Calculated properties

YGaAs$_{2}$ (No. 33) by DFT (r2SCAN) => volume per atom 23.7 Å3/atom
SiSe2 (I-42d) by DFT (r2SCAN) => net magnetic moment μ 0.00 Bohr magnetons per atom
MgAl$_{2}$GeN$_{4}$ (No. 36) by DFT (r2SCAN) => theoretical smallest valence-to-conduction band separation at the same k-point 3.53 eV
SmHfZr$_{4}$GeNbO$_{16}$ (No. 1) by DFT (r2SCAN) (remark: 4f moments left out) => net magnetic moment μ 0.00 Bohr magnetons per atom
Sr2Ti2O5 (P42/mmc) by DFT (r2SCAN) => E$_{form}$ -3.20 eV atom⁻¹
CaGa$_{2}$Te$_{2}$S$_{2}$ (No. 166) by HSE06+D3 => theoretical smallest valence-to-conduction band separation at the same k-point 2.36 eV, D$_{calc}$ 4.42 g cm⁻³, energy relative to competing phases 18 meV/atom
TbFe6Sn4 (R-3m) by DFT (r2SCAN) (remark: 4f moments left out; the magnetic order is undecided) => net magnetic moment μ 0.00 Bohr magnetons per atom
HfP$_{2}$O$_{7}$ (No. 2) by PBE0 => theoretical smallest valence-to-conduction band separation at the same k-point 8.12 eV, theoretical fundamental gap including spin–orbit effects 8.02 eV, D$_{calc}$ 4.05 g cm⁻³, energy relative to competing phases 9 meV/atom; vs measured: HfP2O7 (Pa-3): density = 4.278 g/cm³ (X-ray)
Lu$_{2}$Si$_{2}$O$_{7}$ (No. 12), temperature: 300 by hybrid DFT (HSE06) => κ$_{L}$ along the highest-κ$_{L}$ direction (BTE, HSE06, 300 K) 11.51 W/(m K), mean phonon thermal conductivity κ$_{ph}$ at 300 K for isotopically pure material (Boltzmann transport, HSE06) 9.62 W/(m K), four-phonon scattering fraction for heat-carrying phonons at 300 K (BTE, HSE06) 11.4 %, Λ$_{50}$ at 300 K (phonon BTE, HSE06) 70.4 nm, phonon thermal conductivity along a at 300 K from the BTE with HSE06 force constants 11.02 W/(m K), HSE06 phonon thermal conductivity in the b direction at 300 K from Boltzmann transport theory 7.73 W/(m K); vs measured: thermal conductivity = 8.7 W/(m K) (polycrystal, 295 K, steady-state thermoreflectance)
Bi$_{4}$Se$_{3}$S$_{3}$ (No. 26) by r²SCAN+rVV10 => E$_{form}$ -0.44 eV atom⁻¹
Li4Zn5In2SnN8 (P-42m) by hybrid DFT (HSE06) => theoretical E$_{gap}$ 1.22 eV
Pd5GaAs (P4/mmm) by DFT (r2SCAN) => net magnetic moment μ 0.00 Bohr magnetons per atom